[r2SCAN+D3(BJ)] Ti2F3I3 (Amm2): V/N = 27.5 Å^3/atom
[MS-B86bl] ordered In0.5Ga0.5As (P4/mmm): V/N = 21.2 Å^3/atom
[PET-OMAD-S (machine-learned potential)] Ru5AuGa6 (Immm): V/N = 13.7 Å^3/atom
[mBEEF] BaMgSi (Pnma): V/N = 27.7 Å^3/atom; vs experimental value: BaMgSi (P4/nmm): volume 27.88 Å³/atom (diffraction)
[PET-OMAD-S (machine-learned potential)] TiNbSe4 (C2/m): V/N = 24.0 Å^3/atom
[PET-MAD-S 1.6 (machine-learned potential)] LaPtSiGe (Amm2): V/N = 20.4 Å^3/atom
[PBEsol] La2AgCu (P4/mmm): V/N = 24.5 Å^3/atom
[HISS] ScAl5As5Se (P1): V/N = 18.6 Å^3/atom